crystal  space group  case  functional  remark  result  expt.
GaBNSb  Cm, no. 8  -  HSE06  -  mean density of states in a window of roughly ±0.4 eV centred on EF 0.080 states/eV per atom  -
B2 MoAl  -  -  PBEsol+DMFT  -  largest screened d-shell local moment in the paramagnetic phase 0.427 μ_B; largest instantaneous d-shell magnetic moment 1.854 μ_B; quasi-particle mass in units of the bare band mass 1.316  -
MgAl₂Se₄  I4̄, no. 82  -  PET-OMat-S (machine-learned potential)  -  ΔHf -1.0 eV per atom  -
TaPtCu₄  F4̄3m, no. 216  -  r2SCAN+SOC  -  mean density of states in a window of roughly ±0.2 eV centred on EF 0.511 states/eV per atom  -
MgScIrPt  F4̄3m, no. 216  -  PBEsol  -  ΔHf -0.9 eV per atom  -
Zr2MoPd  P4/mmm  -  PET-MAD-S 1.6 (machine-learned potential)  -  V/N 19 Å3/atom  -
Zr₃Au  P4/mmm, no. 123  -  WC  -  bulk resistivity × MFP, basal plane 16.53 10⁻¹⁶ Ω m²; ρλ along the c-axis 26.11 10⁻¹⁶ Ω m²  -
GeSi₈C  R3m, no. 160  with the lattice vectors of SnSi₈C  PBEsol  -  mean density of states in a window of roughly ±0.2 eV centred on EF 0.070 states/eV per atom  -
Lu₃As₂S  P3̄m1, no. 164  -  PBEsol  -  ΔHf -1.7 eV per atom  -
MoRu₃Si₂  P4/mmm, no. 123  -  HSE12s  -  mean density of states in a window of roughly ±0.2 eV centred on EF 0.273 states/eV per atom  -
Y2TeSeH2  P-6m2  -  HISS  -  computed direct band gap 2.651 eV  -
Y₆WO₁₂  R3̄, no. 148  -  PBEsol  -  computed energy band gap 3.1 eV  -
PbZn₃O₄  P4̄m2, no. 115  -  vdW-DF2  -  me* 0.20 m_0  -
rock-salt aluminium arsenide  -  -  SCAN  -  V/N 18 Å3/atom  AlAs (F-43m): volume 22.67 Å³/atom (diffraction)
Mo₃Cu  Immm, no. 71  -  r²SCAN  -  mean density of states in a window of roughly ±0.2 eV centred on EF 0.743 states/eV per atom; mean Fermi velocity ⟨vF⟩ 4.225 10⁵ m/s; polarization-averaged intraband plasma energy 5.492 eV; direction-averaged ρλ 8.465 10⁻¹⁶ Ω m²  -
SrAlGaGe2  I-4m2  -  PBEsol  -  mean density of states in a window of roughly ±0.2 eV centred on EF 0.271 states/eV per atom; polarization-averaged intraband plasma energy 4.835 eV; ħω_p,ab 4.706 eV; c-axis Drude plasma frequency 5.085 eV; direction-averaged ρλ 20.70 10⁻¹⁶ Ω m²; bulk resistivity × MFP, basal plane 21.89 10⁻¹⁶ Ω m²  -
Ba₂LuO₃Cl  P4/nmm, no. 129  -  r²SCAN  -  computed direct band gap 3.583 eV  -
GeSiC  P3m1, no. 156  at a pressure of 1.5 GPa  PET-OMat-S (machine-learned potential)  -  V/N 14 Å3/atom  -
ZrRuRhGa  F4̄3m, no. 216  -  HSEsol  -  V/N 15 Å3/atom  -
BeCuSb  R3̄m, no. 166  -  PET-OMAD-S (machine-learned potential)  -  min. optical phonon freq. at Γ (imag. as negative) 40.92 cm^-1  -
MgWRh₂  P4/mmm, no. 123  -  PET-OMAD-S (machine-learned potential)  -  elastic stiffness coefficient c44 117.6 GPa; Poisson's ratio from the Hill-averaged bulk and shear moduli 0.280; longitudinal wave velocity of the polycrystalline aggregate 4.975 km/s; S-wave velocity of the polycrystalline material 2.750 km/s; elastic-constant Debye temperature TD 373.1 K  -
Ba₂LaTaO₆  R3̄, no. 148  -1% (0001) biaxial strain  r²SCAN  without LO-TO splitting  maximum zone-center phonon frequency (no LO-TO splitting) 796 cm^-1  -
Zr₃Mg₂  R3̄m, no. 166  -  HSE06  doubtful: it includes the strain energy of another functional's geometry  ΔHf 0.1 eV per atom  -
rock-salt hafnium(III) nitride  -  shear strain of +5.4% between the [110] and [001] directions  PBEsol  -  mean density of states in a window of roughly ±0.2 eV centred on EF 0.289 states/eV per atom; mean Fermi velocity ⟨vF⟩ 10.96 10⁵ m/s; polarization-averaged intraband plasma energy 9.150 eV; direction-averaged ρλ 6.750 10⁻¹⁶ Ω m²; shear stress 6.291 GPa  HfN (Fm-3m): plasma energy 8.09 eV (film, 295 K, Drude-Lorentz fit to published optical spectra)
ordered CdSe₀.₆Te₀.₄  C2/m, no. 12  -  PBEsol  -  mean density of states in a window of roughly ±0.2 eV centred on EF 0.237 states/eV per atom  -
ScNaS₂  R3̄m, no. 166  -  r2SCAN+D3(BJ)  -  mean clamped-ion dielectric constant 4.910; directionally averaged long-wavelength refractive index 2.216  -
Ga₃BP₄  P4̄m2, no. 115  -  PET-OMAD-S (machine-learned potential)  -  min. optical phonon freq. at Γ (imag. as negative) 87.67 cm^-1; mean κ_lat (T = 300 K) 38.04 W/mK; κL (⊥ c, 300 K) 41.70 W/mK; κL along the c axis at 300 K 30.70 W/mK; mean phonon thermal conductivity κph at 300 K, excluding phonon-isotope scattering 40.18 W/mK  -
HfRuCoZn  F4̄3m, no. 216  -  PBEsol  -  bulk resistivity at room temperature 26 μΩ cm  -
Se₅S₃  P1, no. 1  -  LDA  -  min. optical phonon freq. at Γ (imag. as negative) 36.83 cm^-1  -
CsSn₄Bi₃  P4/mmm, no. 123  -  PBEsol  -  min. optical phonon freq. at Γ (imag. as negative) 20.81 cm^-1  -
Y₂AsTe  R3m, no. 160  -  PBEsol+SOC  -  mean density of states in a window of roughly ±0.2 eV centred on EF 0.523 states/eV per atom; mean Fermi velocity ⟨vF⟩ 3.754 10⁵ m/s  -
CsNaZnO₂  C2/c, no. 15  -  r²SCAN  -  average distance between Zn and its 4 nearest neighbours 2.016 angstrom  -